Computed values

Formula	Symmetry	Case	Method	Remark	Result	experiment
beta-Cr2N	P-31m	-	r²SCAN	-	cell volume per atom 9.6 Å³/atom	volume 9.97 Å³/atom (diffraction)
TiBi2AlO6	R3	-	HSE	-	cell volume per atom 11.8 Å³/atom	-
PtNi8	I4/mmm	-	PBEsol+DMFT	-	largest paramagnetic-state d-shell local moment at long times 0.347 Bohr magnetons; maximum instantaneous local moment of a d shell 1.049 Bohr magnetons; ratio of the quasiparticle effective mass to the band mass 2.220	-
Pt2GeSi2	P63/mmc	on the lattice of Pt2SnSi2	LDA	-	calculated energy gap 0.00 eV	-
C6H3F3	C2/c	under 4.5 GPa pressure	HSE06+D3(BJ)	without LO-TO splitting	highest-frequency Γ mode without LO–TO splitting 3320 1/cm	-
MgIn2GaSn2	Ibam	-	r²SCAN	-	formation enthalpy 0.01 eV/atom	-
Hg7S2Te5	R3m	under 1 GPa pressure	Stillinger-Weber (force field)	-	cell volume per atom 30.3 Å³/atom	-
MgO	Pm-3m	at 8 GPa	r²SCAN	-	calculated energy gap 3.95 eV	MgO (Fm-3m) at ambient pressure: band gap 7.67 eV (ground-state structure, not zinc-blende; at Γ)
MgSiN2	Cm	keeping the MgGeN2 lattice	GGA-PBEsol	-	bulk modulus B 113 GPa	unstrained MgSiN2 (Pna21): bulk modulus 184 GPa (powder)
K2NaLaF6	P4/mbm	-	HSE	-	formation enthalpy -3.37 eV/atom	-
B2 LiCl	-	-	GGA-PBEsol	-	calculated Eg^dir 5.032 eV	LiCl (rock salt, Fm-3m): band gap 9.4 eV (mostly low-temperature values)
AgGaS2	P3m1	-	HISS	-	calculated energy gap 2.21 eV	AgGaS2 (I-42d): band gap 2.65 eV
C3H6N8	P-1	(001)-plane biaxial strain: +1%	HSE06+D3(BJ)	-	calculated energy gap 5.31 eV	-
BaNb2O6	Pmma	(010)-plane biaxial strain: +0.8%	PET-MAD-S 1.6+D3(BJ) (machine-learned potential)	-	strain energy 1.716 meV/atom; mean in-plane stress σ∥ (positive = tensile) 2.438 GPa	-
Ge3SiC4	P-6m2	+1% [11-20] uniaxial strain	rev-vdW-DF2	-	conduction-band effective mass 0.36 m₀	-
Mg2ZnO3	I4/mmm	(100) plane strained biaxially by +1%, remaining dimensions unchanged	LDA	-	strain energy 2.447 meV/atom; mean in-plane stress σ∥ (positive = tensile) 4.125 GPa	-
Mo5Ru3Ni2	Cm	under 10 GPa pressure	vdW-DF2	-	density of states N(E) averaged over approximately EF ± 0.2 eV 0.921 states/eV per atom	-
In6P3AsSb2	P3m1	-	PET-OMat-S (machine-learned potential)	-	elastic constant C44 19.63 GPa; ν (Hill average) 0.297; HV (empirical estimate) 3.289 GPa; isotropic aggregate VP 3.871 km s⁻¹; polycrystalline shear wave velocity 2.079 km s⁻¹; Debye temperature from elastic wave velocities 221.9 K	-
InSe	-	free-standing 2D crystal, uniaxial strain of -0.8% parallel to the shortest primitive vector	vdW-DF-C09	doubtful	directionally averaged hole effective mass (harmonic mean) 3.986 m₀	-
BaCaAg4Ge2S8	P222	-	PET-OMAD-S (machine-learned potential)	without LO-TO splitting	highest-frequency Γ mode without LO–TO splitting 385 1/cm	-
MgHg2ZnTe4	I-4	-	vdW-DF-C09	-	elastic constant C13 43.14 GPa; elastic constant C33 60.23 GPa; elastic constant C44 18.55 GPa; ν (Hill average) 0.376; isotropic aggregate VP 3.226 km s⁻¹; polycrystalline shear wave velocity 1.440 km s⁻¹	-
Hf2RhHg3	P4mm	-	OFR2	-	reflectance at 589 nm 51.95 %; refractive index n (λ = 589 nm) 3.438; k (589 nm) 2.988; refractive index n (λ = 193 nm) 1.138; k (193 nm) 1.964	-
W5Mo3	P4/mmm	-	r²SCAN	-	bulk modulus B 303 GPa	-
Zr2CuAsP	P3m1	at 10 GPa	WC	-	density of states N(E) averaged over approximately EF ± 0.2 eV 0.504 states/eV per atom	-